First-principles data

trigonal TaRuN2 (space group P3m1), pressure: 10 GPa
functional: PBEsol
density of states within about 0.2 eV of the Fermi level: 0.718 states/eV per atom

Y2CuO4 (space group I4/mmm), on the lattice of Pr2CuO4
functional: WC
remark: doubtful
density of states within about 0.2 eV of the Fermi level: 0.104 states/eV per atom

HfTiSe2Te2, sheet, -1.2% uniaxial strain in its plane, at right angles to a shortest lattice vector
functional: PBEsol
density of states within about 0.2 eV of the Fermi level: 0.269 states/eV per atom

HfSnSe4, two-dimensional structure, lattice parameters set to HfSnS4 values
functional: PBEsol
density of states within about 0.2 eV of the Fermi level: 0.204 states/eV per atom

B2 NiMn (space group Pm-3m)
functional: AM05+SOC
density of states within about 0.2 eV of the Fermi level: 0.751 states/eV per atom
largest spin moment on one atom: 3.367 μB

hexagonal Zr2NbN3 (space group P-6)
functional: LAK
density of states within about 0.2 eV of the Fermi level: 0.545 states/eV per atom

BaAg5 (space group P6/mmm), on the lattice of BaPt5
functional: PBE
density of states within about 0.2 eV of the Fermi level: 0.470 states/eV per atom

tetragonal CaPd2Si2 (space group I4/mmm), lattice parameters set to YPd2Si2 values
functional: PBE
density of states within about 0.2 eV of the Fermi level: 0.533 states/eV per atom
Drude plasma energy (mean over directions): 4.989 eV
Drude plasma energy (in the basal plane): 4.851 eV
Drude plasma energy (along c): 5.253 eV
resistivity times mean free path, ρλ (mean over directions): 11.22 10⁻¹⁶ Ω m²
resistivity times mean free path, ρλ (in the basal plane): 10.96 10⁻¹⁶ Ω m²

Cu3PAs (space group Pmm2)
functional: PBE+D3(BJ)
density of states within about 0.2 eV of the Fermi level: 0.488 states/eV per atom

tetragonal Sn4As (space group I4/mmm), lattice parameters set to Bi4As values
functional: PBE+rVV10L
density of states within about 0.2 eV of the Fermi level: 0.604 states/eV per atom

monoclinic SnPtSe4 (space group P2/m)
functional: optB88-vdW
remark: doubtful
density of states within about 0.2 eV of the Fermi level: 0.079 states/eV per atom

bcc Ni
functional: r²SCAN
density of states within about 0.2 eV of the Fermi level: 1.233 states/eV per atom
mean Fermi velocity: 3.559 10⁵ m/s
spin polarisation near the Fermi level: -74.83 %
largest spin moment on one atom: 0.722 μB
expt.: Ni (Fm-3m): ordered moment 0.6 μB (for Ni, reduced to saturation at 0 K)

WSnS2Te2 (space group P-6m2), at 6 GPa
functional: PBE+D3(BJ)
density of states within about 0.2 eV of the Fermi level: 0.374 states/eV per atom

tetragonal NbTaC2 (space group P4/mmm)
functional: PBEsol
density of states within about 0.2 eV of the Fermi level: 0.336 states/eV per atom
mean Fermi velocity: 8.659 10⁵ m/s
shear modulus (Hill average): 244.1 GPa
Young's modulus (Hill average): 589.0 GPa
elastic constant C11: 640.3 GPa
elastic constant C12: 251.5 GPa

rock-salt AlP
functional: PBEsol
density of states within about 0.2 eV of the Fermi level: 0.330 states/eV per atom
mean Fermi velocity: 6.637 10⁵ m/s
energy relative to the wurtzite structure: 201.9 meV/atom

Ga-I, (100) plane strained biaxially by +2.4%
functional: PBE+rVV10L
density of states within about 0.2 eV of the Fermi level: 0.218 states/eV per atom
energy relative to the unstrained cell: 4.356 meV/atom
mean in-plane stress, positive in tension: 1.626 GPa